Calculated properties

crystal & symmetry & system & functional & remark & result & experiment \\
\hline
Hg₃AsCl₃ & No. 6 & - & HSE06 & - & computed band-gap energy 1.18 eV & - \\
Sn₁₃C & No. 119 & pressure: 1 GPa & r²SCAN & - & lattice constant a 4.456 Å; c 44.49 Å; density 5.847 g cm⁻³; avg. NN distance rNN 2.713 Å; shortest Sn nearest-neighbour distance 2.440 Å; distance from Sn to its farthest first-shell neighbor 2.808 Å & - \\
NbMoW₅ & No. 8 & - & PBEsol & doubtful: it relaxed to a cell whose proportions differ from the given one's by over 8% & electronic DOS in a window of about ±0.2 eV centered on the Fermi energy 0.416 states/eV per atom & - \\
Pt₆Al₈Si & No. 148 & using the Pt₆Ga₈Si cell parameters & PBEsol+SOC & - & electronic DOS in a window of about ±0.4 eV centered on the Fermi energy 0.194 states/eV per atom & - \\
cubic TiAl₃ & - & - & HSE03 & - & elastic constant C44 80.48 GPa; ν_VRH 0.227; aggregate compressional wave velocity VP 7.896 km s⁻¹; polycrystalline transverse sound velocity 4.692 km s⁻¹; Debye temperature from elastic constants 620.0 K & TiAl3 (I4/mmm): Poisson's ratio = 0.16 (single crystal), Debye temperature = 681 K (single crystal, 295 K, from elastic constants, ultrasonic velocities) \\
GaAl4N5 & Imm2 & on the lattice of InAl4N5 & r²SCAN & - & computed minimum vertical band gap 3.557 eV & - \\
LuAlO₃ & No. 160 & - & r²SCAN & - & directionally averaged hole effective mass (harmonic mean) 0.865 mₑ; median of the optical transition energies 9.597 eV & - \\
AgPbI₃ & No. 63 & - & AM05 & - & average electron effective mass 0.36 mₑ & - \\
AuCl3 & P21/c & +1% biaxial strain in the (001) plane & DD-PBE0 & - & computed minimum vertical band gap 3.516 eV & - \\
CdZnSi₂O₆ & No. 156 & - & HSE06 & - & computed band-gap energy 1.67 eV & - \\
cubic perovskite KNiF₃ & - & biaxially strained by -1.5% in the (001) plane & PBEsol & - & average electron effective mass 2.35 mₑ & - \\
Pb2SnZnS4 & Pm & at 2 GPa & MS0 & - & computed minimum vertical band gap 1.695 eV & - \\
Nb₂Cr₃Mo₄ & No. 164 & - & MACE-MPA-0 (machine-learned potential) & - & bulk modulus 280 GPa & - \\
C₁₉H₁₄F₆N₂ & No. 2 & pressure: 0.5 GPa & MGGAC & doubtful & directionally averaged hole effective mass (harmonic mean) 4.897 mₑ & - \\
AuPAs & No. 198 & - & r2SCAN+SOC & - & computed band-gap energy 0.00 eV & - \\
Nb₂Rh₂GaBi & No. 122 & - & MACE-MPA-0 (machine-learned potential) & - & elastic constant C44 65.40 GPa; ν_VRH 0.331; aggregate compressional wave velocity VP 4.918 km s⁻¹; polycrystalline transverse sound velocity 2.473 km s⁻¹; Debye temperature from elastic constants 305.9 K & - \\